At the r²SCAN level, a neutral Ti(Sb) center (next to 2 Pt and 8 Ti) in tetragonal Ti10PtSb5 (space group I422, No. 97) (32-atom supercell, elemental reference states) shows a formation enthalpy of 1.0 eV. According to GGA-PBEsol, a Sb(Sn) center in orthorhombic ordered Mg0.5Cd1.5SnO4 (space group Imm2, No. 44) (substituted fraction x = 1/4) has a substitutional energy of 1.2 eV. According to DFT-LDA, trigonal Nb2MoSe2Te4 (space group P3m1, No. 156) (remark: doubtful: it includes the strain energy of another functional's geometry) has a formation energy from the elements of -0.4 eV per atom. According to PBEsol+D3(BJ), a (100)-oriented surface of tetragonal UIrSi3 (space group I4mm, No. 107) (4.1 Å thick) has a calculated energy band gap of 0.0 eV. In the lab, bulk UIrSi3 (I4mm) shows a band gap of 0 eV (a metal, no gap). At the DFT-LDA level, triclinic ordered In0.125Ga0.375Al0.5Sb0.125As0.875 (space group P1, No. 1) (remark: doubtful: it includes the strain energy of another functional's geometry) shows a formation energy from the elements of -0.3 eV per atom. At the GGA-PBEsol level, a (001)-oriented surface of monoclinic Nb2O2F3 (space group C2/c, No. 15) (10.7 Å thick) shows a surface energy γ of 1.0 J/m2. At the TM level, a neutral H(i) center in trigonal ZrNbTe4 (space group P-3m1, No. 164) (periodic cell with 24 atoms) shows a DOS near EF (about ±0.4 eV) of 0.460 states/eV per atom. At the HSE level, a (101)-oriented surface of tetragonal Nb4VGa3 (space group I4/mcm, No. 140) (8.9 Å thick) (remark: doubtful: it includes the strain energy of another functional's geometry) shows a surface energy γ of 2.4 J/m2. At the GGA-PBEsol level, orthorhombic CaZnO2 (space group Pnma, No. 62) shows an average volume per atom of 12 Å^3/atom. At the HSE level, a Ga(Ir) center (site 1 of 2) in orthorhombic NbIr (space group Pmma, No. 51) (substituted fraction x = 1/12) shows a substitutional energy of 0.5 eV. At the PET-MAD-S 1.6 (machine-learned potential) level, orthorhombic Ag3In (space group Pmmn, No. 59) shows an average volume per atom of 18 Å^3/atom. Experiment gives Ag3In (Pm-3m) a volume of 17.79 Å³/atom (diffraction). According to HSE, a (010)-oriented surface of monoclinic K2HSBr (space group P21/m, No. 11) (12.0 Å thick) has a surface energy γ of 0.2 J/m2. According to r²SCAN, the (10-10) surface of Au3Bi5Sb (space group P31m) (5.9 Å film) has a DOS near EF (about ±0.2 eV) of 0.471 states/eV per atom. At the GGA-PBEsol level, PtNi6Zn2 (space group C2/m) shows a bulk modulus B0 of 208 GPa. According to r²SCAN, orthorhombic Y2SSe2 (space group Cmcm, No. 63) has a lattice constant a of 3.969 Å, a lattice parameter b of 13.07 Å and a c-axis length of 9.534 Å. According to r²SCAN, a (100)-oriented surface of monoclinic CoPdNi (space group C2/m, No. 12) (15.9 Å thick) has a DOS near EF (about ±0.2 eV) of 0.853 states/eV per atom, a DOS spin polarization near EF of -69.17 % and a maximum site-projected spin moment of 2.149 μ_B. At the r²SCAN level, a (110)-oriented surface of tetragonal CrCo5Al4 (space group P4/mmm, No. 123) (4.0 Å thick) (remark: doubtful) shows a WF of 4.4 eV. According to HSE, a neutral Ge(Sn) center in tetragonal ordered Sn0.5Ge0.25Si0.25 (space group I-42d, No. 122) (periodic cell with 32 atoms) has a calculated largest spacing between adjacent energy levels near the Fermi level of 0.469 eV and a calculated ε(lowest unoccupied) − ε(highest occupied) of 0.469 eV. According to PBEsol+SOC, Mo substituting for Ti in cubic SrTiO3 (space group Pm-3m) (1 in 8) (remark: doubtful: the moment doesn't fit the electron count, so bands are partly filled on this k-mesh) has a M_tot per cell of 1.323 μ_B, a maximum site-projected spin moment of 0.680 μ_B and a largest single-atom μ_orb (magnitude) of 0.053 μ_B. At the MACE-MPA-0 (machine-learned potential) level, a S(O) center (site 2 of 3) in clinopyroxene magnesium metagermanate (substituted fraction x = 1/24) shows a substitutional energy of 3.8 eV. At the r²SCAN level, monoclinic Ta2Nb2Ru5Co (space group Cm, No. 8) shows an average distance d_avg from Nb to the 8 nearest atoms of 2.679 Å and an average distance d_avg from Ta to the 8 nearest atoms of 2.679 Å. According to WC, orthorhombic ordered MgSe0.1S0.1Te0.8 (space group C222, No. 21) (remark: doubtful: it includes the strain energy of another functional's geometry) has a formation energy from the elements of -0.9 eV per atom. According to SevenNet-0 (machine-learned potential), monoclinic W2Co3CuNi2 (space group C2, No. 5) (remark: doubtful: it relaxed to a cell whose proportions differ from the given one's by over 8%) has a bulk modulus B0 of 260 GPa. At the GGA-PBEsol level, monoclinic Cu2Ru3O8 (space group C2/m, No. 12) (remark: doubtful) shows an average volume per atom of 11 Å^3/atom. At the r²SCAN level, a neutral V(Pd) center in rhombohedral BaPdGe2 (space group R-3m, No. 166) (52-atom supercell, elemental reference states) shows a formation enthalpy of 1.9 eV. At the HSE12s level, an ultrathin sheet of monoclinic Zr4SnSe10 (space group C2/m, No. 12) (N = 2 layers) shows a calculated lowest direct bandgap of 1.286 eV. According to r2SCAN+rVV10+SOC, Ir substituting for Ag in Ag2O3 (space group Fdd2) (1 in 12) (remark: doubtful: it includes the strain energy of another functional's geometry) has a substitutional energy of -1.8 eV. At the DFT-LDA level, the (010) surface of KHO (space group P21/c) (9.8 Å film) shows an electron affinity χ of 1.4 eV. At the PET-OMat-S (machine-learned potential) level, Pt2SeS (space group P42) shows a formation energy from the elements of -0.3 eV per atom. At the r2SCAN+D3(BJ)+SOC level, a neutral V(Ru) center in tetragonal LaRu2In2B (space group P4/mmm, No. 123) (24-atom supercell, elemental reference states) (remark: doubtful: it includes the strain energy of another functional's geometry) shows a formation enthalpy of 1.9 eV. According to HSE12s, Cs2PtH4 (space group P42/mnm) has a calculated lowest direct bandgap of 4.400 eV. According to N12, trigonal Ba3Sr2Nb4O15 (space group P3m1, No. 156) has a me* of 0.92 m0.